Calculated properties

Crystal & Symmetry & System & Theory & Remark & Result & experiment \\
\hline
La$_{2}$NiO$_{4}$ & Fmmm, orthorhombic & - & PBEsol & - & maximum spin magnetic moment on a single atom 1.153 μ_B & La2NiO4 (P42/ncm): ordered moment 1.7 μB (for Ni, roughly) \\
ordered Ge$_{1.5}$Si$_{1.5}$N$_{4}$ & Pm, monoclinic & - & PBE & - & lattice parameter a 7.875 Å; b 3.014 Å; c-axis length 7.881 Å; ρ$_{calc}$ 4.229 g/cm^3; average nearest-neighbor distance 1.772 Å; β (conventional cell) 119.6 deg & - \\
LiNbNCl & P$\bar{6}$m2, hexagonal & under 6 GPa pressure & PBEsol & - & DOS near E$_{F}$ (about ±0.2 eV) 0.509 states/eV per atom & - \\
Ga$_{6}$O & R$\bar{3}$m, rhombohedral & - & MACE-MPA-0 (machine-learned potential) & - & elastic constant C$_{44}$ 16.93 GPa; Poisson's ratio from the Hill-averaged bulk and shear moduli 0.281; longitudinal wave velocity of the polycrystalline aggregate 3.777 km s⁻¹; v$_{t}$ (polycrystal) 2.086 km s⁻¹; Debye temperature from elastic constants 249.9 K & - \\
ordered Al$_{0.75}$In$_{0.25}$N & P6$_{3}$mc, hexagonal & ε$_{biax}$ = +1% in the (0001) plane & PBEsol & - & lattice parameter a 6.482 Å; c-axis length 5.160 Å; ρ$_{calc}$ 4.454 g/cm^3; average nearest-neighbor distance 1.937 Å; shortest bond length from In to its first coordination sphere 2.126 Å; maximum distance from In to its first-shell neighbors 2.182 Å & - \\
In$_{2}$FBr & P4/mmm, tetragonal & - & WC & doubtful: the gap is so narrow that the bands may be crossed or inverted & calculated lowest direct band-gap energy E$_{dir}$ 0.112 eV & - \\
Rb$_{2}$Te & P6$_{3}$/mmc, hexagonal & under 6 GPa pressure & LDA & - & CBM effective mass 0.25 m_0 & - \\
SnO$_{2}$ & I$\bar{4}$2d, tetragonal & - & PBE+D3 & - & atomic volume 22 Å³ per atom & SnO2 (P42/mnm): volume 11.91 Å³/atom (diffraction) \\